Formula  Symmetry  Case  Functional  Remark  Result  observed
Pb₃SSeTe  Imm2  -  DFT-PBE  -  lattice constant a 4.408 Å; lattice constant b 6.296 Å; lattice constant c 13.28 Å; density 7.749 g/cm³; mean distance to the nearest neighbour 3.044 Å  -
Pt₇Ge₂Si₂  P3m1  -  WC  doubtful: it includes the strain energy of another functional's geometry  formation energy -0.44 eV/atom  -
bismuth(III) telluride  R3̄m  -  PBE+D3  -  volume 34.3 Å³/atom  volume 33.95 Å³/atom (diffraction)
PtTe (platinum telluride)  R3̄m  -2% equibiaxial strain in (0001)  PBE+D3(BJ)  -  volume 22.0 Å³/atom  unstrained PtTe (R-3m): volume 22.65 Å³/atom (diffraction)
In2Ga2SeTe3  Fmm2  -  MACE-MPA-0 (machine-learned potential)  without LO-TO splitting  highest zone-center phonon frequency 229 cm-1  -
IrHf2VO8  Cmm2  -  DFT (LDA)  -  volume 11.0 Å³/atom  -
monoclinic hafnium dioxide  -  +0.8% uniaxial deformation along [010]  DFT (r2SCAN)  -  computed smallest direct gap 4.612 eV  unstrained HfO2 (monoclinic, P21/c): smallest direct gap 5.61 eV (powder, 300 K, diffuse reflectance)
CsNaPb₂Br₆ (cesium sodium lead bromide)  P4/mmm  keeping the CsNaPb₂I₆ lattice  DFT-PBE  -  mean electron effective mass 0.27 m_e  -
Pb₂ZnF₆ (lead zinc fluoride)  I4/mmm  -  DFT-PBE  -  volume 14.6 Å³/atom  -
GeSiO₄  Cmmm  +1.5% equibiaxial strain in (001)  PBE+D3  -  volume 9.0 Å³/atom  -
RuTiS₄ (ruthenium titanium sulfide)  Cmmm  -  DFT-PBE  doubtful: it includes the strain energy of another functional's geometry  formation energy -0.64 eV/atom  -
W₂SO₉  P4/mmm  -  DFT-PBE  -  density 5.759 g/cm³; mean distance to the nearest neighbour 1.829 Å; lattice constant a 3.786 Å; lattice constant c 10.94 Å; mean distance from the S site to its 6 nearest neighbours 1.806 Å  -